Task: estimate the PET-OMAD-S+D3(BJ) (machine-learned potential) result for HfSSe (P3m1, trigonal) ((0001)-plane biaxial strain: +1%) (remark: without LO-TO splitting).
Answer: highest zone-center phonon frequency 301 cm-1

Q: What does DFT-LDA give for Sn2GeSeTe2 (P-3m1, trigonal) (remark: without LO-TO splitting)?
A: The highest zone-center phonon frequency is 164 cm-1.

Q: What does r2SCAN meta-GGA give for ordered AlSb0.25P0.25As0.5 (Pm, monoclinic) (uniaxial strain ε = +1.5% along [001]) (remark: without LO-TO splitting)?
A: The highest zone-center phonon frequency is 401 cm-1.

Task: estimate the DFT (PBEsol) result for the aluminum gallium phosphide AlGa2P3 (I-4m2, tetragonal) ((001)-plane biaxial strain: +1%) (remark: without LO-TO splitting).
Answer: highest zone-center phonon frequency 437 cm-1

Q: What does PET-OMat-S (machine-learned potential) give for TiWPtCu intermetallic (P4mm, tetragonal) (remark: without LO-TO splitting)?
A: The highest zone-center phonon frequency is 253 cm-1.

Q: What does PBE+D3(BJ) give for monoclinic InSe (remark: without LO-TO splitting)?
A: The highest zone-center phonon frequency is 211 cm-1.
In experiments on InSe (gamma (layered), R3m), the highest zone-centre phonon is 227 cm⁻¹ (Raman).

Task: estimate the PET-OMat-S (machine-learned potential) result for the cesium iron zirconium fluoride Cs2Fe3ZrF12 (R-3m, rhombohedral) (remark: without LO-TO splitting).
Answer: highest zone-center phonon frequency 567 cm-1

Q: What does PET-OMat-S+D3(BJ) (machine-learned potential) give for the zinc oxide ZnO (uniaxial strain ∥ [11-20]: +1.5%, transverse dimensions constant) (remark: without LO-TO splitting)?
A: The highest zone-center phonon frequency is 518 cm-1.
In experiments on ZnO (P63mc), the highest zone-centre phonon is 552 cm⁻¹ (the silent B1 mode, at 10 K, by inelastic neutron scattering, on a single crystal).

Q: What does DFT (PBE) give for a free-standing 2D crystal of BN (biaxial in-plane strain ε = +1%) (remark: without LO-TO splitting)?
A: The highest zone-center phonon frequency is 1291 cm-1.

Task: estimate the PET-OMat-S (machine-learned potential) result for LaSb2FeO6 (R3, rhombohedral) (remark: doubtful: it relaxed to a cell whose proportions differ from the given one's by over 8%; without LO-TO splitting).
Answer: highest zone-center phonon frequency 689 cm-1

Task: estimate the PET-OMat-S+D3(BJ) (machine-learned potential) result for WMoS4 (P-6m2) (remark: without LO-TO splitting).
Answer: highest zone-center phonon frequency 460 cm-1

Q: What does DFT (PBE) give for h-ScN (P63/mmc, hexagonal) (remark: without LO-TO splitting)?
A: The highest zone-center phonon frequency is 496 cm-1.
Experimentally, ScN (Fm-3m) has a highest zone-centre phonon of 340.7 cm⁻¹ (film, spectroscopic ellipsometry).